First-principles data

We ran SevenNet-l3i5 (machine-learned potential) on Sc2N (P-3m1) and found that its elastic constant C44 is 38.27 GPa and its Poisson's ratio (Hill average) is 0.300.

When orthorhombic MgSiN2 (Pna21, no. 33) (+0.75% (100) biaxial strain) is calculated with HSE06 hybrid DFT, the calculated smallest direct gap is 5.897 eV. Measurements on MgSiN2 (Pna21) find a smallest direct gap of 6.35 eV (film, optical transmittance).

When cubic Ge3Sn5 (P-43m, no. 215) is calculated with DFT (PBEsol), the density of states within about 0.2 eV of the Fermi level is 0.068 states/eV per atom.

We ran BEEF-vdW on hexagonal Mo2Si2C (P63/mmc, no. 194) and found that its formation energy is -0.05 eV per atom.

When Sn2In2STe4 (P-3m1) is calculated with LAK (remark: doubtful: it includes the strain energy of another functional's geometry), the formation energy is -0.26 eV per atom.

We ran DFT-LDA on trigonal CsYHgF6 (P312, no. 149) (uniaxial [0001] strain of +2%) and found that its calculated smallest direct gap is 3.452 eV.

When tetragonal Pd2Au2Al (I4/mmm, no. 139) is calculated with optB88-vdW, the density of states within about 0.2 eV of the Fermi level is 0.302 states/eV per atom.

We ran HSE06 hybrid DFT on InGa3P2As2 (P3m1) and found that its calculated smallest direct gap is 0.929 eV.

We ran HISS on tetragonal ZnAl2Se4 (I-42m, no. 121) (+1% (110) biaxial strain) and found that its calculated smallest direct gap is 3.465 eV, its energy relative to the unstrained cell is 1.637 meV/atom and its mean in-plane stress, positive in tension is 1.082 GPa. In experiments on unstrained ZnAl2Se4 (I-4), the band gap is 3.52 eV (13 K, optical energy gap).

When hexagonal ZnTe (P6422, no. 181) (+2.4% biaxial strain parallel to (11-20), zero out-of-plane strain) is calculated with DD-r²SCANH, the calculated smallest direct gap is 1.217 eV. Experimentally, unstrained ZnTe (F-43m) has a band gap of 2.39 eV (2 K).

We ran HSE06 hybrid DFT on NaCl (+0.8% (110) biaxial strain) and found that its calculated band gap is 6.48 eV. In experiments on unstrained NaCl (NaCl structure, Fm-3m), the band gap is 8.5 eV (approximate value).

When ZnHg3Te4 (R3m) is calculated with r2SCAN meta-GGA, the density is 7.249 g/cm³, the mean distance to the nearest neighbour is 2.770 Å, the lattice constant a is 4.564 Å, the lattice constant c is 44.86 Å and the mean distance from the Zn site to its 4 nearest neighbours is 2.717 Å.

When trigonal Lu2In3Ga3N8 (P3m1, no. 156) is calculated with DFT (PBEsol), the volume is 14.1 Å³ per atom.

When rhombohedral MgCdZnS3 (R3m, no. 160) (uniaxial [11-20] strain of +2%, laterally clamped) is calculated with HSE06 hybrid DFT, the calculated smallest direct gap is 2.805 eV.

We ran HSE06 hybrid DFT on Mg2La (Fd-3m) (on the lattice of Mg2Y) (remark: without LO-TO splitting) and found that its highest zone-center phonon is 325 cm⁻¹.

We ran PET-OMat-S (machine-learned potential) on trigonal HgCd3Se3Te (P3m1, no. 156) and found that its volume is 31.6 Å³ per atom.

We ran r2SCAN meta-GGA on rhombohedral Zr3Mg2 (R-3m, no. 166) and found that its density is 4.792 g/cm³, its mean distance to the nearest neighbour is 2.951 Å, its lattice constant a is 5.010 Å, its lattice constant c is 15.42 Å and its mean distance from the Zr site to its 8 nearest neighbours is 3.117 Å.

When rhombohedral CaAg2Au3 (R3m, no. 160) is calculated with PET-OMAD-S (machine-learned potential), the transverse speed of sound in a polycrystal is 1.701 km/s and the elastic Debye temperature is 212.6 K.

When tetragonal Sc2Au2CuAg (I4/mmm, no. 139) is calculated with r2SCAN meta-GGA, the volume is 17.5 Å³ per atom.

We ran mBEEF on cubic LiTiIrSn (F-43m, no. 216) and found that its volume is 15.1 Å³ per atom.

When monoclinic GaScAl2N4 (Cm, no. 8) is calculated with DFT-LDA, the calculated band gap is 1.84 eV.

When tetragonal Ba2Sc2O5 (P4/mmm, no. 123) is calculated with TM, the formation energy is -3.23 eV per atom.

When monoclinic TeSe2 (C2, no. 5) (uniaxial [010] strain of -0.8%) is calculated with rVV10 (remark: doubtful: it relaxed to a cell whose proportions differ from the given one's by over 8%), the lowest optical phonon at the zone centre (negative if imaginary) is 98.69 cm⁻¹.

We ran r²SCAN+D3(BJ) on trigonal AsSeCl (P3m1, no. 156) (+3% biaxial strain parallel to (0001), zero out-of-plane strain) (remark: without LO-TO splitting) and found that its highest zone-center phonon is 262 cm⁻¹.

When orthorhombic Ca4SSe3 (Cmmm, no. 65) is calculated with PET-OMAD-S (machine-learned potential), the volume is 24.5 Å³ per atom.

We ran rev-vdW-DF2 on cubic Hf4C3N (Pm-3m, no. 221) and found that its volume is 12.2 Å³ per atom.

When tetradymite-type Sb2SeTe2 (R-3m, no. 166) (under +6.75% shear between [1-100] and [0001]) is calculated with r²SCAN+D3(BJ) (remark: without LO-TO splitting), the highest zone-center phonon is 185 cm⁻¹. In the lab, unstrained Sb2SeTe2 (rhombohedral tetradymite-type, R-3m) shows a highest zone-centre phonon of 168 cm⁻¹ (300 K, polarised micro-Raman).

We ran PET-OMat-S (machine-learned potential) on ZnSnF6 (R-3) (remark: without LO-TO splitting) and found that its highest zone-center phonon is 582 cm⁻¹.

We ran r2SCAN meta-GGA on orthorhombic MgRuO4 (Pnc2, no. 30) and found that its lattice constant a is 5.031 Å, its lattice constant b is 4.495 Å, its lattice constant c is 5.566 Å, its density is 4.997 g/cm³ and its mean distance to the nearest neighbour is 1.877 Å.

We ran evGW@r²SCAN on tetragonal Ag2HgO4 (I41/a, no. 88) and found that its calculated band gap is 1.80 eV.

When triclinic Ag2CuAsO4 (P1, no. 1) is calculated with SevenNet-0 (machine-learned potential), the volume is 14.3 Å³ per atom.

When hexagonal KBeAs (P-6m2, no. 187) is calculated with RPA@r²SCAN, the formation energy is -0.53 eV per atom.